DFT results

Crystal; Space group; Case; Method; Computed electronic band gap [eV]; experiment
IrCo₂NiAl₄; Pmmm; ε_biax = -0.75% in the (001) plane; GGA-PBEsol; 0.00; -
CdZn3S2Se2; P3m1; -; vdW-DF2; 0.38; -
HfAu₂; I4/mmm; at 2 gigapascals; r²SCAN; 0.00; -
Pb3NAs; Pnma; -; GGA-PBEsol; 0.00; -
K₂TaSbO₆; P4/mmm; -; SCAN; 1.18; -
MoWS4; P-6m2; +1% biaxial strain in the (0001) plane; HSE; 1.15; unstrained MoWS4 (alloy, P63/mmc): band gap 1.4 eV (photoluminescence at ambient conditions)
ordered Ga₀.₂₅Al₀.₇₅N; Cm; -; PBE0; 5.64; Ga0.25Al0.75N (alloy, wurtzite, P63mc): band gap 5.25 eV (film, 300 K, deep-UV photoluminescence)
MnBi₂Te₄; -; two-dimensional crystal, biaxial strain ε∥ = +2%; GGA-PBEsol; 0.57; -
Hg₃SSeTe; P3m1; ε_biax = +0.8% in the (0001) plane; r²SCAN; 0.00; -
ordered Zr₀.₂₅Ti₀.₇₅O₂; P4̄m2; ε_biax = +1.2% in the (001) plane; GFN1-xTB (tight binding); 1.61; -
ordered HgS₀.₅Se₀.₅; R3m; in the unit cell of Pb₂SSe; DFT-LDA; 0.00; -
AgNbO3; Cmcm; -; HSE06@PBE; 2.88; AgNbO3 (phase not stated): band gap 2.86 eV
LiNbSe₃; C2/c; -; MS2; 0.00; -
AlN; -; -3% uniaxial strain parallel to [112̄0]; HSE06@PBE; 5.56; unstrained AlN (adamantine, P63mc): band gap 6.2 eV (300 K)
anatase HfO2; I41/amd; -2% biaxial strain in the (001) plane; DFT-LDA; 4.50; unstrained HfO2 (phase not stated): band gap 5.5 eV (approximate)
In2GaAlO6; Cm; -; optB88-vdW; 2.03; -